Q: What does r2SCAN meta-GGA give for HfO8SiSn2 [Pmmm, No. 47] (biaxially strained by +2% in the (001) plane)?
A: The volume is 11.6 Å³/atom.

Q: What does HSE06@PBE give for Li3PS4 [I-42m, No. 121] (biaxially strained by +0.75% in the (110) plane)?
A: The calculated band gap is 3.88 eV.

Q: What does BLYP give for AlMg14Sb [P-6m2, No. 187] (biaxially strained by -3.6% in the (10-10) plane)?
A: The density of states within about 0.4 eV of the Fermi level is 0.369 states/eV per atom and the mean in-plane stress, positive in tension is -2.695 GPa.

Task: estimate the DFT-LDA result for PdNi [Pmmn] (no spin).
Answer: volume 12.2 Å³/atom

Q: What does PET-MAD-S 1.6 (machine-learned potential) give for α-Ti [P63/mmc] (+0.5% biaxial strain in the (0001) plane)?
A: The volume is 17.6 Å³/atom.
In the lab, unstrained Ti (P63/mmc) shows a volume of 17.66 Å³/atom (diffraction).

Q: What does GGA-PBEsol give for Co2RuTa [P4/mmm, No. 123] (remark: without LO-TO splitting)?
A: The highest zone-center phonon frequency is 239 cm-1.

Task: estimate the GGA-PBEsol result for ordered In0.25Ga0.25Al0.5P [R3m, No. 160].
Answer: lowest optical phonon at the zone centre (negative if imaginary) 51.42 cm⁻¹

Task: estimate the r2SCAN meta-GGA result for CuAlTe2 [I-42d] (remark: doubtful: it includes the strain energy of another functional's geometry).
Answer: formation energy -0.43 eV/atom

Q: What does PBE0@PBE give for 10H-CSi [P3m1, No. 156]?
A: The calculated band gap is 3.58 eV.
In the lab, CSi (4H, P63mc) shows a band gap of 3.2 eV (indirect).

Q: What does GW (G0W0@PBEsol) give for Al2As2InP [I-4m2, No. 119] (at 0.5 GPa)?
A: The calculated smallest direct gap is 1.926 eV.

Q: What does GGA-PBEsol give for ordered Sn0.25Si0.75 [R3m, No. 160] (biaxially strained by +1.5% in the (0001) plane)?
A: The energy relative to the unstrained cell is 4.845 meV/atom and the mean in-plane stress, positive in tension is 2.194 GPa.

Q: What does GGA-PBEsol give for ordered ScHf2.5Zr0.5N [Amm2, No. 38] (biaxially strained by -0.75% in the (100) plane)?
A: The volume is 17.8 Å³/atom.